DFT results

r²SCAN+U+rVV10 gives NaMn2O3(OH) in Cmc21 an energy of formation of -1.8 eV/atom. r2SCAN meta-GGA predicts that Li2Gd2InSn in P-6m2 has an energy of formation of -0.5 eV/atom. GGA-PBE gives BaCa3Se4 in P6_3/mmc an energy of formation of -2.0 eV/atom. r2SCAN meta-GGA gives Gd2NiRh in Fm-3m an energy of formation of -0.5 eV/atom. HSEsol gives CsSrSb in P4/nmm an energy of formation of -0.9 eV/atom. r2SCAN meta-GGA predicts that LaYAu2Ge2 in P-6m2 has an energy of formation of -0.9 eV/atom. r2SCAN meta-GGA predicts that URuGe in Pnma (no spin) has an energy of formation of -0.4 eV/atom. r²SCAN+rVV10 predicts that Be11C4N2 in C2/m has an energy of formation of -0.5 eV/atom. r2SCAN meta-GGA gives CsLuCd3Te5 in P3m1 an energy of formation of -1.0 eV/atom. r2SCAN meta-GGA gives YFe4B4 in P4_2/nmc an energy of formation of -0.3 eV/atom. GGA-PBE predicts that Ti2AlSi in I4/mmm has an energy of formation of -0.5 eV/atom. r2SCAN meta-GGA gives YReB2 in Pnma an energy of formation of -0.6 eV/atom. r2SCAN meta-GGA gives KCu5S4 in P-4m2 an energy of formation of -0.5 eV/atom. r2SCAN meta-GGA predicts that Li4YCuSn2 in R3m has an energy of formation of -0.4 eV/atom. r²SCANh gives NaRhS2 in R-3m an energy of formation of -1.0 eV/atom. GGA-PBE predicts that ZrIrAs in Pnma (no spin) has an energy of formation of -0.9 eV/atom. r2SCAN meta-GGA gives NaLiSi3O7 in Pca2_1 an energy of formation of -2.8 eV/atom. rev-vdW-DF2 gives BiInTe3 in P3m1 an energy of formation of -0.2 eV/atom. GGA-PBE predicts that lanthanum oxysulfide (La2O2S) in I4/mmm has an energy of formation of -3.1 eV/atom. In experiments on La2O2S (P-3m1), the formation enthalpy is -1724 kJ/mol (powder, average of compiled experimental values). r2SCAN meta-GGA predicts that La4Mg4Pb5 in I4/mmm has an energy of formation of -0.6 eV/atom. r²SCAN+U predicts that β-nickel(III) oxyhydroxide has an energy of formation of -1.0 eV/atom. Measurements on NiO(OH) (phase not stated) find a formation enthalpy of -391.2 kJ/mol (298 K). r²SCAN+rVV10 gives ReOs3Si3As in R3 an energy of formation of -0.2 eV/atom. r²SCAN+rVV10 predicts that Hf2OsCl2 in I4/mmm (spin-unpolarized) has an energy of formation of -1.1 eV/atom. r²SCAN+U predicts that Sr2CrGeO6 in P4/mmm has an energy of formation of -2.6 eV/atom.